Computed values

In4Te3 (tetraindium tritelluride) [No. 58] / optB88-vdW / volume 33.4 Å³ per atom [experiment: volume = 31.62 Å³/atom (diffraction)]
monoclinic thallium gallium diselenide / HSEsol / volume 27.7 Å³ per atom [experiment: volume = 28.00 Å³/atom (diffraction)]
cesium copper sulfide (CsCuS6) [No. 2] / r²SCAN / volume 26.2 Å³ per atom [experiment: volume = 25.24 Å³/atom (diffraction)]
chalcopyrite copper indium sulfide [No. 122] / SCAN / volume 21.1 Å³ per atom [experiment: volume = 21.22 Å³/atom (diffraction)]
AuCu3-type TmIn3 / revTPSS / volume 23.1 Å³ per atom [experiment: volume = 23.53 Å³/atom (diffraction)]
CsCl-type rhodium aluminide / rev-vdW-DF2 / volume 13.3 Å³ per atom
Ca5(BO3)3F [No. 8] / GGA-PBE / volume 12.9 Å³ per atom [experiment: volume = 12.59 Å³/atom (diffraction)]
erbium bismuth tungsten oxide (ErBiW2O9) [No. 62] / GGA-PBEsol / volume 13.5 Å³ per atom [experiment: volume = 13.79 Å³/atom (293 K, diffraction)]